Computed values

With rev-vdW-DF2, we obtain for α-Co (#194) a C33 of 434 GPa, a C44 of 103 GPa and a C66 of 104 GPa. Experimentally, it has a C33 of 358.1 GPa (hcp, single crystal, 298 K, adiabatic), a C44 of 75.5 GPa (hcp, single crystal, 298 K) and a C66 of 71 GPa (single crystal, ultrasound).